As measured, ZnS (P63mc) has a = 3.824, c = 31.2 Å (10-layer polytype, diffraction). As measured, ZnS (α, P63mc) has a density of 4.087 g/cm³. r²SCAN predicts that 10H-zinc sulfide [P6₃mc] has a lattice constant a of 3.810 Å, a lattice constant c of 31.14 Å, a density of 4.134 g/cm³, a mean distance to the nearest neighbour of 2.333 Å, a shortest distance from S to its first shell of neighbours of 2.333 Å and a longest distance from S to its first shell of neighbours of 2.338 Å.
MACE-MPA-0 (machine-learned potential) predicts that ordered Ta₂Si₀.₇₅Ge₀.₂₅ [P422] has a lowest optical phonon at the zone centre (negative if imaginary) of 80.59 cm⁻¹.
r²SCAN gives SrRhF₆ [R-3] a lowest optical phonon at the zone centre (negative if imaginary) of 97.39 cm⁻¹.
AM05 predicts that InGeSb2 [R-3m] (on the lattice of InSnSb2) has a computed band gap of 0.00 eV.
r²SCAN predicts that Cd₂Sn₂As₂BiSb [C2] (at 1 GPa) has a lowest optical phonon at the zone centre (negative if imaginary) of 31.41 cm⁻¹.
GGA-PBEsol gives Sr₂CaTe₃ [P-3m1] a lowest optical phonon at the zone centre (negative if imaginary) of 66.17 cm⁻¹, a mean electronic relative permittivity of 6.458, a mean linear thermal expansion coefficient at 300 K of 15.19 10⁻⁶/K, a thermal expansion coefficient across the c axis at 300 K of 15.31 10⁻⁶/K, a thermal expansion coefficient along the c axis at 300 K of 14.94 10⁻⁶/K and a mean Grüneisen parameter at 300 K of 1.442.
GGA-PBEsol predicts that NaTaO₂ [P6₃/mmc] has a lowest optical phonon at the zone centre (negative if imaginary) of 57.67 cm⁻¹, a mean electronic relative permittivity of 7.388 and a long-wavelength refractive index (mean over directions) of 2.718.
GGA-PBEsol gives Na₇BiO₆ [R3] a lowest optical phonon at the zone centre (negative if imaginary) of 79.32 cm⁻¹, a mean electronic relative permittivity of 3.600 and a long-wavelength refractive index (mean over directions) of 1.897.